First-principles data

| Formula | Space group | Case | experiment | Method | Remark | Result |
|---|---|---|---|---|---|---|
| Mn$_2$SrBaO$_6$ | P$\bar{6}$m2, hexagonal | alternating spin-up and spin-down (0001) planes | - | PBEsol+U | - | largest local spin magnetic moment μ$_{spin}$ 2.850 μ_B |
| Co3O4 | Fd-3m | - | ordered moment 3.02 μB (normal spinel, for Co) | DFT-PBEsol | not the ground state | largest local spin magnetic moment μ$_{spin}$ 2.099 μ_B |
| Cr$_2$Fe$_2$O$_7$ | C2/m, monoclinic | - | - | DFT-r2SCAN | - | largest local spin magnetic moment μ$_{spin}$ 3.690 μ_B |
| VTi$_3$O$_8$ | C222, orthorhombic | -3% uniaxial deformation along [100] | - | PBEsol+U | - | largest local spin magnetic moment μ$_{spin}$ 1.031 μ_B |
| FeLiSbO$_4$ | Imma, orthorhombic | - | - | PBE+U | - | largest local spin magnetic moment μ$_{spin}$ 3.750 μ_B |
| WTi2ReS8 | P-6m2 | +1.6% biaxial strain in the (0001) plane, other dimensions held | - | DFT-PBE | doubtful: the cells may be in different spin or electronic states, so their differences needn't come from the stated change | largest local spin magnetic moment μ$_{spin}$ 0.000 μ_B |
| ordered TiCl$_{1.5}$I$_{1.5}$ | Pm, monoclinic | +1.5% uniaxial deformation along [010] | - | PBE+D3(BJ) | - | largest local spin magnetic moment μ$_{spin}$ 0.036 μ_B; strain energy 0.672 meV per atom; uniaxial stress (tension positive) 0.761 GPa |
| manganese disulphide | Pa$\bar{3}$, cubic | lattice parameters set to MnSe$_2$ values | unstrained MnS2 (pyrite, Pa-3): ordered moment 5 μB (for Mn) | DFT-HSE06 | - | largest local spin magnetic moment μ$_{spin}$ 3.941 μ_B |